Simulation summary

crystal; space group; system; method; remark; result; experiment
CoPdOSe(112̄0) surface; #160; slab thickness = 6.3 Å; LDA; -; average DOS within approximately ±0.2 eV of the Fermi level 0.656 states/eV per atom; -
Hf₂ScC₃(101̄0) surface; #164; slab thickness = 8.5 Å; PBEsol; doubtful; average DOS within approximately ±0.2 eV of the Fermi level 0.308 states/eV per atom; -
c-BAs; -; -; r2SCAN+D3(BJ); -; "Voigt–Reuss–Hill shear modulus 139.5 GPa; Hill-averaged Young's modulus 317.2 GPa; second-order elastic constant C11 295.5 GPa; second-order elastic constant C12 70.74 GPa; second-order elastic constant C44 161.2 GPa; Poisson's ratio (Hill) 0.137"; shear modulus 128 GPa (cubic), Young's modulus 388 GPa (cubic, single crystal), C11 291 GPa (single crystal, 295 K, picosecond interferometry), C12 79.5 GPa (cubic, single crystal, 298 K), C44 149 GPa (zinc blende, single crystal, 300 K, picosecond ultrasonics with literature bulk modulus), Poisson's ratio 0.22 (cubic)
MnP-type IrSi; Pnma; (001) surface, 12.6 Å film; PBE; -; work function 4.80 eV; IrSi (Pnma): work function 5.08 eV (photoemission in UHV)
GaAlIn₂S₆; #146; -; HSE06; -; calculated E_g 1.67 eV; -
MoSeTe; P63mc; sheet, 1 layer; LDA; -; cleaving energy 0.26 J/m²; -
HfZrW2O8; C222; -; PET-MAD-S 1.6 (machine-learned potential); -; "highest zone-center phonon frequency of the computed cell 751.7 cm-1; mixing enthalpy with respect to I4̄m2 HfWO₄ and I4̄m2 ZrWO₄ -2.717 meV/atom"; -
WMo5; P2/m; (100) surface, 8.1 Å film; PET-OMat-S (machine-learned potential); -; surface energy γ 3.10 J/m²; -
MoTaN₂(101̄0) surface; #164; slab thickness = 7.5 Å; rev-vdW-DF2; -; calculated E_g 0.00 eV; -
WNbSe₃Te; #156; -; r²SCAN; doubtful; average DOS within approximately ±0.4 eV of the Fermi level 0.429 states/eV per atom; -
AlYGaScN₄; #6; neutral antisite Y on the Sc sublattice (Y_Sc), 32 atoms per supercell; HSE03; -; "calculated largest spacing between adjacent energy levels near the Fermi level 2.677 eV; calculated energy separation between the highest filled and lowest empty states 2.677 eV"; -
InAlN2; Pna21; -; r²SCAN; -; cell volume per atom 12.7 Å3/atom; -
rock-salt ZnO; Fm-3m; (110) surface, 12.1 Å film; PBEsol; -; ionisation energy 5.19 eV; ZnO (P63mc): ionisation energy 7.82 eV (photothreshold)
MoTiSi₄; #22; -; PBE; doubtful: it includes the strain energy of another functional's geometry; ΔH_f -0.50 eV atom⁻¹; -
NiZr₂(101) surface; #140; slab thickness = 4.0 Å; PBEsol; -; work function 3.63 eV; -
SiO₂(110) surface; #82; slab thickness = 6.3 Å; Vashishta (force field); -; surface energy γ 0.26 J/m²; SiO2 (amorphous): mean surface energy 0.27 J/m² (surface enthalpy)
Al₂O₃; -; thin (0001)-oriented layer, ~9 Å thick, outermost Al replaced by In; PBE; -; ionisation energy 4.52 eV; -
WSSe; #8; -; HSE06@PBE; -; calculated direct gap E_g,dir 1.902 eV; WSSe (alloy, P63/mmc): optical gap 1.77 eV (1 layer, micro-photoluminescence peak)
W2MoN3; P-6m2; (11-20) surface, 5.7 Å film; PBEsol; -; average DOS within approximately ±0.2 eV of the Fermi level 0.403 states/eV per atom; -
Sn₂GeSiO₈; #65; Ga incorporated on the Sn sublattice (Ga_Sn), 1/4 substitution; PBE; -; "a 6.392 Å; unit cell dimension b 6.562 Å; unit-cell edge length c 5.992 Å; doped-site bond distance d_avg, averaged over the 6 nearest neighbours 2.008 Å; volume change per atom -1.878 %"; -
L12 MnPt3; Pm-3m; -; vdW-DF-cx; -; "average DOS within approximately ±0.4 eV of the Fermi level 0.825 states/eV per atom; DOS spin polarization near E_F 28.98 %; largest atomic spin magnetic moment 3.871 Bohr magnetons"; ordered moment 3.6 μB (Cu3Au type, for Mn, 77 K, atomically ordered)
Ag₃Au; -; thin (111)-oriented layer, ~10 Å thick, outermost Ag replaced by In; LDA; doubtful; average DOS within approximately ±0.2 eV of the Fermi level 0.247 states/eV per atom; -
ReSTe; #119; neutral vacant S site (Va_S), 24 atoms per supercell; PBE0; doubtful: the step to a band edge, which was taken from another method's bands, may not hold here; calculated energy separation between the highest filled and lowest empty states 0.000 eV; -
GaInSe₂; #164; nanosheet, N = 3 layers; PBE+D3(BJ); doubtful; ionisation energy 5.37 eV; -